## TiCu2Al (P63/mmc), (10-10) surface, 7.1 Å film
DFT-LDA results
remark: doubtful: it includes the strain energy of another functional's geometry
γ_surf: 2.5 J/m^2

## stishovite (SiO2) (P42/mnm), Mg substituting for Si, 1 in 16
HSE06 hybrid DFT results
theoretical max. energy gap near EF: 7.068 eV
theoretical HOMO-LUMO energy gap ΔEHL: 0.000 eV
experiment: undoped SiO2 (P42/mnm): optical gap 8.75 eV (single crystal, 290 K, optical absorption threshold)

## InCrS3, Cr_In⁰ defect in a sheet, 20-site supercell
DFT (PBEsol) results
remark: doubtful
ionization energy: 5.8 eV

## LaYPd5Ga2 (P4/mmm)
r2SCAN meta-GGA results
lattice parameter a: 4.255 Å
c lattice constant: 9.205 Å

## (0 1 0) Ta2W2C3Si surface (#12), 6.1 Å thick film
HSE06 hybrid DFT results
workfunction: 4.6 eV

## RhPt3Sb8 (R-3), neutral Sb vacancy (next to 3 Pt and 1 Sb), 24-atom cell
OFR2 results
near-Fermi-level density of states (DOS, window half-width ≈ 0.4 eV): 0.409 states/eV per atom

## (1 1 0) K2OsBr6 surface (#12), 11.7 Å thick film
optPBE-vdW results
magnetic moment per atom: 0.2 Bohr magnetons per atom

## Ti5TaAl6 (#65), vanadium on the titanium site (next to 8 Al, 1 Ta and 3 Ti), sublattice concentration 1/15
mBEEF results
remark: doubtful: it includes the strain energy of another functional's geometry
substitution energy: 0.4 eV

## Mo2Si (#140)
HSE06 hybrid DFT results
near-Fermi-level density of states (DOS, window half-width ≈ 0.4 eV): 0.566 states/eV per atom

## Sc3Pt2Al (#71)
DFT (PBEsol) results
near-Fermi-level density of states (DOS, window half-width ≈ 0.4 eV): 0.625 states/eV per atom

## In2TaNbO8 (C2)
HSE06 hybrid DFT results
theoretical electronic band gap: 4.8 eV

## (1 0 0) Au2Al surface (#62), 13.6 Å thick film
r2SCAN meta-GGA results
workfunction: 4.6 eV

## GeS2 (#43), Rh_Ge defect (site 2 of 2), sublattice concentration 1/12
r2SCANh results
remark: doubtful
theoretical max. energy gap near EF: 1.141 eV
experiment: undoped GeS2 (amorphous): optical gap 3.2 eV (298 K, approximate)

## GaAlNAs (#8), V_Al⁰ defect (next to 3 N), 36-atom cell, μi = μi(pure element)
HSE06 hybrid DFT results
remark: doubtful: it includes the strain energy of another functional's geometry
E_form: 5.0 eV

## Pd5CuAl6 (#10)
HSE03 results
near-Fermi-level density of states (DOS, window half-width ≈ 0.4 eV): 0.226 states/eV per atom

## LaRhZn11 (P-1), neutral Zn vacancy (next to 2 La, 1 Rh and 9 Zn), 26-atom cell, from the pure elements
DFT (PBEsol) results
E_form: 1.1 eV